[diffusion Monte Carlo] alpha-beryllium sulfate, on the r2SCAN structure: binding energy per atom relative to free atoms = 4.89 eV per atom
[r2SCAN0] cadmium metasilicate (P2₁/c, No. 14): length of lattice vector a = 6.939 Å, cell parameter along the b axis = 7.239 Å, lattice parameter c = 15.014 Å, crystallographic angle β = 94.85 deg; vs lab value: a = 6.946, b = 7.256, c = 15.07 Å (on the paper's own axes)
[r2SCAN+D4] ThCr2Si2-type BaPd₂As₂: atomic volume = 21.0 A^3/atom
[revTPSS] C15 ZrFe₂ (Fd3̄m, No. 227): E_f = -0.27 eV per atom; vs lab value: formation enthalpy -75 kJ/mol (298.15 K, value recommended from a review of earlier thermodynamic measurements)
[SCAN] rock-salt sodium fluoride: bulk modulus B0 = 60 GPa; vs lab value: bulk modulus 46.5 GPa (ultrasonic)
[PBE+U] tarapacaite (potassium chromate): ε∞ = 2.69
[r2SCAN0] Ba6SbB3S12 (P21/c): atomic volume = 25.9 A^3/atom; vs lab value: volume 25.59 Å³/atom (293 K, diffraction)
[r2SCAN+U] corundum-type vanadium sesquioxide: isotropic shear modulus = 97.6 GPa, isotropic Young's modulus = 255 GPa, Poisson's ratio of a randomly oriented polycrystal = 0.304; vs lab value: shear modulus 81.2 GPa (α-Al2O3 type (trigonal), single crystal, 298 K, Hill average, ultrasonic pulse), Poisson's ratio 0.294 (α-Al2O3 type (trigonal), single crystal, 298 K, Hill average, ultrasonic pulse)
[LDA] Cu2CdSiS4 (Pmn21): E_f = -0.57 eV per atom
[r²SCAN] Cr3Si (Pm-3n): stiffness matrix element C33 = 384 GPa, stiffness matrix element C44 = 149 GPa, stiffness matrix element C66 = 149 GPa; vs lab value: C44 129 GPa
[r²SCAN] europium(III) tungstate (C2/c, No. 15): length of lattice vector a = 7.678 Å, cell parameter along the b axis = 11.409 Å, lattice parameter c = 11.497 Å, crystallographic angle β = 109.32 deg
[r2SCANh] Pb₂Nb₂O₃(SeO₃)₄ (C2/c, No. 15): length of lattice vector a = 26.614 Å, cell parameter along the b axis = 7.054 Å, lattice parameter c = 7.690 Å, crystallographic angle β = 94.44 deg
[revPBE] NiWO4 (P2/c) (remark: in its own antiferromagnetic order): magnetic moment = 0.00 μ_B/atom
[HSEsol] EuGa2Se4 (Fddd): E_f = -1.21 eV per atom
[r²SCAN] calcite-type gallium borate: E_f = -2.33 eV per atom
[B3LYP] FeB-type HfSi (Pnma): atomic volume = 17.4 A^3/atom; vs lab value: volume 16.97 Å³/atom (diffraction)
[SCAN] chalcopyrite zinc germanium phosphide (I4̄2d, No. 122) (remark: without LO-TO splitting): highest Γ-point phonon frequency = 396 cm-1; vs lab value: highest zone-centre phonon 399 cm⁻¹ (optical phonon spectroscopy)
[PET-OMat (a learned potential that was trained on PBE), at its own relaxed structure and not DFT's] YAg₂ (I4/mmm, No. 139): atomic volume = 21.7 A^3/atom
[B3LYP] B2 TiFe: length of lattice vector a = 2.957 Å; vs lab value: a = 2.976 Å
[r2SCAN+D4] grossite calcium dialuminate: E_f = -3.35 eV per atom; vs lab value: formation enthalpy -4023.8 kJ/mol, or -3.4753 eV/atom (298 K)
[r²SCAN] cotunnite-type SnCl2 (Pnma): length of lattice vector a = 8.023 Å, cell parameter along the b axis = 4.308 Å, lattice parameter c = 9.612 Å; vs lab value: a = 7.793, b = 4.43, c = 9.207 Å (diffraction, on the paper's own axes)
[r2SCANh] Ce₃Ga₃Ge₂O₁₀S₃ (P6̄2c, No. 190): E_f = -2.43 eV per atom
[optB88-vdW] rock-salt indium monotelluride: length of lattice vector a = 6.287 Å; vs lab value: a = 6.177 Å (298 K)
[r2SCAN+rVV10] γ-lithium aluminate: longitudinal sound speed = 8.10 km s⁻¹, shear wave velocity = 4.49 km s⁻¹, Debye temperature θD = 681 K; vs lab value: LiAlO2 (phase not stated): Debye temperature 676 K (calorimetric, low-temperature heat capacity)